First-principles data

potassium ozonide in No. 4 | r2SCAN meta-GGA | volume 15.0 Å³/atom; vs experiment: KO3 (I4/mcm): volume = 16.64 Å³/atom (253 K, diffraction)
Cd$_2$ZnS$_3$ in No. 186 | DFT (PBEsol) | volume 22.8 Å³/atom
NbGa in Cmcm | PET-OMAD-S (machine-learned potential) | volume 16.2 Å³/atom
Hf$_3$Rh$_2$Cu in No. 123 | HSE06 hybrid DFT | volume 17.2 Å³/atom
rubidium tetrachloropalladate in No. 123 | PET-MAD-S 1.6+D3(BJ) (machine-learned potential) | volume 31.3 Å³/atom
AuIn$_5$ in No. 123 | HSE06 hybrid DFT | volume 24.8 Å³/atom
La$_2$Ru$_3$Pt in No. 166 | DFT (PBEsol) | volume 18.5 Å³/atom
Rb$_2$SrCd$_2$S$_4$ in No. 12, (001) plane strained biaxially by -1% | PET-OMAD-S (machine-learned potential) | volume 27.5 Å³/atom
CaZrIr$_2$ in No. 123 | MACE-MPA-0 (machine-learned potential) | volume 19.3 Å³/atom
L12 TaCo$_3$ | vdW-DF-cx | volume 11.6 Å³/atom; vs experiment: volume = 12.36 Å³/atom (diffraction)
NbMo$_2$ in No. 123 | MS2 | volume 16.2 Å³/atom
B1 aluminum antimonide | PET-OMat-S (machine-learned potential) | volume 23.8 Å³/atom; vs experiment: AlSb (F-43m): volume = 28.86 Å³/atom (diffraction)
ZnPInS$_4$ in No. 74 | PET-MAD-S 1.6+D3(BJ) (machine-learned potential) | volume 19.8 Å³/atom
LaBiAl$_2$O$_6$ in No. 146 | MACE-MPA-0 (machine-learned potential) | volume 11.4 Å³/atom
KNaLi$_2$Se$_2$ in No. 99 | PET-MAD-S 1.6 (machine-learned potential) | volume 22.5 Å³/atom
Cs$_5$AuS$_2$Se in No. 123 | DFT-LDA | volume 47.0 Å³/atom